At the r2SCAN, from the optical spectrum level, Ba3SrIr2 [P-3m1] shows a ħω_p (Drude) of 1.74 eV.

At the DD-r2SCANH with spin-orbit coupling level, Cs2GeSbAs [C2/m] shows a computed E_gap of 1.56 eV.

According to rev-vdW-DF2, trigonal Zr2PS2 [P-3m1, trigonal] has a total magnetic moment per atom of 0.00 μ_B/atom.

According to r2SCAN meta-GGA, tetragonal CaPtSi3 (calcium platinum silicide) [I4mm, tetragonal] has a theoretical density of 6.03 g/cm3, an energy above the convex hull of competing phases of 12 meV atom⁻¹, an atomisation energy per atom of 5.04 eV per atom and an electronic density of states at the Fermi level N(E_F) of 0.27 per eV per atom.

According to r2SCAN meta-GGA, trigonal Rb2SnF6 (rubidium tin fluoride) [P-3m1, trigonal] has a formation energy of -3.00 eV per atom.

According to r2SCAN+rVV10, CsIBr2 [Cmcm] has a formation energy of -1.08 eV per atom.

According to r2SCAN meta-GGA, cubic LaYb intermetallic [Pm-3m, cubic] has an electronic density of states at the Fermi level N(E_F) of 1.40 per eV per atom.

According to a learned potential, Reuss's bound at 300 K, on a structure that the potential relaxed and DFT didn't, tetragonal Ho2InGe2 (holmium indium germanide) [P4/mbm, tetragonal] has a MLIP-predicted bulk modulus (Reuss average) at 300 K of 70.2 GPa.

At the r2SCAN meta-GGA level, cubic ordered LiHg0.5Cd0.5 [Fm-3m, cubic] shows a theoretical density of 7.68 g/cm3, an energy above the convex hull of competing phases of 9 meV atom⁻¹, an atomisation energy per atom of 1.48 eV per atom and an electronic density of states at the Fermi level N(E_F) of 0.29 per eV per atom.

At the r2SCAN meta-GGA level, monoclinic NbAsO4 [C2/c, monoclinic] shows an electronic contribution to the dielectric constant of 5.67, a frequency of the lowest-lying optical mode of -191 cm⁻¹, a maximum phonon frequency ω_max at Γ (with NAC) of 927 cm⁻¹, a refractive index for light polarised along the slowest principal axis of 2.61 and a largest principal component of the Born dynamical charge on niobium of 10.39 e.

At the Boltzmann transport in two models of scattering (r2SCAN's bands fitted to HSE06's, with spin-orbit coupling) level, hexagonal PbTe (lead telluride) [P63/mmc, hexagonal] (temperature: 600, bands: hse06, doping: 20) shows a two-signed thermopower at 600 K of -27 μV K⁻¹.

At the r2SCAN+rVV10 level, monoclinic NaSH [P21/m, monoclinic] shows a m_e* of 0.54 m₀.

At the r2SCAN+rVV10 level, MgAgAs-type LuPtSb shows an electron density-of-states effective mass of 0.04 m₀, a minimum directional electron effective mass of 0.05 m₀, a largest principal value of the conduction-band effective mass tensor of 0.05 m₀, a splitting between the lowest and next conduction bands at the conduction band minimum of 1.48 eV, a density of states effective mass of holes m_dh of 0.77 m₀ and a minimum eigenvalue of the hole effective-mass tensor of 0.21 m₀.

According to DFT (PBEsol), orthorhombic ScAlC (scandium aluminum carbide) [Cmcm, orthorhombic] has an Allen–Dynes logarithmic average frequency of 39.1 meV and an electron–phonon coupling constant times mean square phonon energy of 345 meV².

Experimentally, PbWO4 (scheelite, I41/a) has a band gap of 3.9 eV. According to HSE06 hybrid DFT, monoclinic PbWO4 (lead tungsten oxide) [Cc, monoclinic] has a computed E_gap of 3.44 eV.

At the r2SCAN meta-GGA level, trigonal MoPoO4(SO4) [P3m1, trigonal] shows a formation energy of -1.53 eV per atom.

According to r2SCAN meta-GGA, Ca10V6O25 [P-3] (no spin) has a theoretical density of 3.27 g/cm3 and an atomisation energy per atom of 5.99 eV per atom.

At the r2SCAN meta-GGA level, tetragonal SrPd2P4 (strontium palladium phosphide) [I4/mmm, tetragonal] shows a theoretical density of 5.16 g/cm3, an energy above the convex hull of competing phases of 47 meV atom⁻¹ and an electronic density of states at the Fermi level N(E_F) of 0.12 per eV per atom.

Measurements on SnS2 (hexagonal, P-3m1) find a band gap of 2.22 eV (300 K). At the HSE06 hybrid DFT level, SnS2 [I-42d] shows a computed E_gap of 2.79 eV.

At the r2SCAN+rVV10 level, rhombohedral MgHfF6 (magnesium hafnium fluoride) [R-3, rhombohedral] shows a theoretical density of 4.87 g/cm3, an energy above the convex hull of competing phases of 12 meV atom⁻¹ and an atomisation energy per atom of 5.74 eV per atom.

According to r2SCAN meta-GGA, tetragonal RaPd2As2 (radium palladium arsenide) [P4/mmm, tetragonal] has a formation energy of -0.79 eV per atom.

According to r2SCAN meta-GGA, TiSiTe [P4/nmm] has a theoretical density of 5.39 g/cm3, an energy above the convex hull of competing phases of 11 meV atom⁻¹, an atomisation energy per atom of 4.55 eV per atom and an electronic density of states at the Fermi level N(E_F) of 0.32 per eV per atom.

According to r2SCAN meta-GGA, cubic CaLuPd2 intermetallic [Fm-3m, cubic] has a formation energy of -0.78 eV per atom.

In experiments on PbHfO3 (perovskite, Pbam), the band gap is 3.4 eV (optical measurement). At the HSE06 with spin-orbit coupling level, rhombohedral PbHfO3 (lead hafnium oxide) [R3m, rhombohedral] shows a fraction of the CBM spin texture along a single axis (HSE06) of 50 %, a HSE06 spin splitting at the conduction band minimum of 11 meV, a HSE06+SOC band gap of 3.80 eV, a uniaxial share of the spin texture around the valence band maximum, calculated with HSE06 of 95 %, a valence-band-edge spin splitting calculated with HSE06 of 13 meV and a Rashba spin-orbit coupling parameter at the bottom of the conduction band in HSE06 of 0.32 eV Å.

According to r2SCAN with independent particles and HSE06's gap, at long wavelengths, SrHI [P4/nmm] (gap: HSE06, wavelength: 532, thickness: 500) has a zero-frequency IPA refractive index n(0) of 1.96 and a Δn(ω→0) in the IPA of 0.018.

In experiments on ZnSnP2 (I-42d), the density is 4.52 g/cm³ (chalcopyrite, 298 K, X-ray). According to r2SCAN meta-GGA, chalcopyrite-type ZnSnP2 has a theoretical density of 4.52 g/cm3, an energy above the convex hull of competing phases of -26 meV atom⁻¹ and an atomisation energy per atom of 3.15 eV per atom.

According to r2SCAN meta-GGA, monoclinic SrOs2O6 (strontium osmium oxide) [C2/m, monoclinic] has a computed E_gap of 1.00 eV.

At the r2SCAN meta-GGA level, vacancy-ordered double perovskite Rb2SnBr6 shows a computed Kane parameter E_p for the transition across the lowest direct bandgap of 0.00 eV.

In experiments on NH4NO3 (P42), the volume is 8.65 Å³/atom (123 K, diffraction). At the optB86b-vdW level, orthorhombic NH4NO3 [Cmm2, orthorhombic] shows an atomic volume of 8.9 A^3/atom.

At the a calculation of effective masses (r2SCAN on HSE06's structure, without spin-orbit coupling) level, geikielite (MgTiO3) [R-3, rhombohedral] shows a minimum eigenvalue of the hole effective-mass tensor of 3.443 m₀, a hole effective mass in the heaviest direction of 5.258 m₀ and a splitting between the top two valence bands at the VBM of 0.28 eV.

According to r2SCAN meta-GGA, tetragonal LiB3 (lithium boride) [I-4m2, tetragonal] has a computed Kane parameter E_p for the transition across the lowest direct bandgap of 0.12 eV and a computed absorption onset offset E_onset − E_g of 0.15 eV.

At the HSE06 hybrid DFT level, tetragonal Li4BaBi2Te (lithium barium bismuth telluride) [P4/mmm, tetragonal] shows a computed smallest valence-to-conduction band separation at the same k-point of 0.87 eV.